Calculated properties

r2SCAN+rVV10 run on MoB2S4 (space group P-6m2) finished: theoretical density = 3.75 g cm⁻³, E_hull (compound itself excluded from the hull) = 21 meV atom⁻¹, cohesive energy per atom = 5.10 eV/atom
r²SCAN run on NaSrBi (space group P-62m) finished: E_form = -0.92 eV/atom
HSE run on BeB2C4 (space group Cm) finished: theoretical minimum vertical gap between the valence and conduction bands = 1.15 eV, theoretical density = 2.31 g cm⁻³, E_hull (compound itself excluded from the hull) = 126 meV atom⁻¹
r2SCAN+rVV10 with independent particles and HSE06's gap, at long wavelengths run on BaIn2O4 (space group P2_1/c) finished: long-wavelength birefringence in the independent-particle approximation = 0.014, zero-frequency IPA refractive index n(0) = 2.01
HSE run on Cu3Ag3Sn4Si6P12 (space group R3m) finished: mean atomic volume = 19.2 A^3/atom
r²SCAN run on (041) TiCoB4 surface (space group Pbam), nonmagnetic calculation finished: E_vac − EF = 4.84 eV
HSE run on NaB7PO2N7F2 (space group P-1) finished: theoretical band gap = 5.03 eV
r²SCAN run on (01-12) WO3 surface (space group R3c) finished: ionization potential = 8.02 eV
r²SCAN run on Ba5C24F8 (space group P-3) finished: theoretical density = 3.87 g cm⁻³, E_hull (compound itself excluded from the hull) = 25 meV atom⁻¹, cohesive energy per atom = 6.76 eV/atom, DOS at the Fermi level = 0.14 per eV per atom
Meep, on r2SCAN run on La8BiS7 (space group Fm-3m) finished: photomask dense-line image contrast = 97.8 %, two-pitch best-focus delta of the mask = 5.9 nm
r²SCAN run on SnWMo2O8 (space group Cm) finished: mean atomic volume = 11.3 A^3/atom
r²SCAN run on Pb2La2O7 (space group Fd-3m) finished: theoretical minimum vertical gap between the valence and conduction bands = 1.43 eV
r²SCAN run on BaPd2O4 (space group I4_1/a) finished: maximum local moment m_max = 0.44 μ_B, magnetization = 0.23 T, magnitude of the spin polarisation of the Fermi-level density of states = 91 %, magnetic energy difference ΔE = E_other − EFM (lowest-energy other order) = 8 meV per magnetic atom
r2SCAN+U run on Cu2O(SeO3) (space group P213) finished: fully quasiharmonic direction-averaged coefficient of linear thermal expansion at 300 K (r²SCAN+U) = 8.6 ×10⁻⁶ K⁻¹, fraction of the positive contribution to thermal expansion canceled by modes with negative Grüneisen parameters at 300 K (r2SCAN+U) = 3 %
r2SCAN+rVV10 run on (001) Cs2BeGeTe4 surface (space group C2/c) finished: surface formation energy = 0.22 J m⁻²
HSE06+D3 run on rutile TiO2 finished: theoretical band gap = 3.47 eV [experimental value: band gap = 3.0 eV (rutile, bulk)]
r²SCAN run on KGaO2 (space group Pna2_1) finished: high-frequency dielectric constant = 2.93, lowest optical phonon frequency at Γ = 62 cm-1, highest zone-centre phonon wavenumber with the longitudinal-optical (LO) correction = 789 cm-1, average frequency ω_avg of the polar lattice vibrations = 145 cm-1
r²SCAN run on Ir2InSb (space group P-6m2) finished: theoretical density = 13.28 g cm⁻³, E_hull (compound itself excluded from the hull) = 88 meV atom⁻¹, cohesive energy per atom = 4.98 eV/atom, DOS at the Fermi level = 0.38 per eV per atom
r2SCAN+rVV10 run on GeS2 (space group P-4m2) finished: mean atomic volume = 22.6 A^3/atom [experimental value: GeS2 (I-42d): volume = 22.88 Å³/atom (diffraction)]
r²SCAN run on CdAu2SnS4 (space group P-42c) finished: net magnetization = 0.00 μB/atom
r²SCAN run on Pt2SnO6 (space group Pnnm) finished: net magnetization = 0.00 μB/atom
HSE06+D3 run on RhTeI (space group R3m) finished: net magnetization = 0.00 μB/atom
r²SCAN run on fluorite-type PtSn2 finished: mean atomic volume = 22.7 A^3/atom [experimental value: volume = 22.25 Å³/atom (diffraction)]
r2SCAN+U run on (010) CaLaFeO4 surface (space group Cmc2_1) finished: ionization potential = 3.94 eV